Simulation summary

formula	symmetry	expt.	theory	average volume per atom [Å³/atom]
Cs2AgPS4	P21/m	-	r²SCAN+rVV10	30
KCuRuF7	C2/c	-	r2SCAN	15
CaPdH2	P4/mmm	-	r²SCANh	12
FeAu3Cl6	R-3	-	r²SCAN+rVV10	23
LuV2Ga4	I4/mmm	-	r2SCAN	16
RbH2I2	P-4m2	-	r2SCAN	31
Ba2Pt3O4Cl2	I4/mmm	-	PBE	22
ThCl2F2	Immm	-	r²SCAN+rVV10	22
CoOs	P4/mmm	-	r2SCAN	12
vacancy-ordered double perovskite Cs2PdCl6	-	-	PBE	33
CsLu3O4Br2	P4/mmm	-	r²SCAN+rVV10	20
CoRuP	Pnma	-	r2SCAN	13
Zr6RePd2	P-62m	-	PBEsol	20
LaAcSe2I2	R-3m	-	HSEsol	39
ThIn	P213	ThIn (Pbcm): volume = 29.22 Å³/atom (diffraction)	PBEsol	29
NaHS	Ama2	-	r2SCAN	22
HfTa2N2	R-3m	-	r2SCAN	13
bridgmanite (MgSiO3)	-	volume = 8.13 Å³/atom (diffraction)	HSE06	8
Fe2O3·H2O	P2/c	FeHO2 (Cmc21): volume = 9.32 Å³/atom (diffraction)	r²SCAN+U+rVV10	9
SrTc2As2	I4/mmm	-	r²SCAN+rVV10	20
CoMn2Br6	Pnnm	-	r²SCAN+U	26
Cu2Br3Cl	P1	-	optB86b-vdW	24
CaB2C2	I4/mcm	-	r2SCAN	11
LiAl(CN2)2	Pnnm	-	PBEsol	10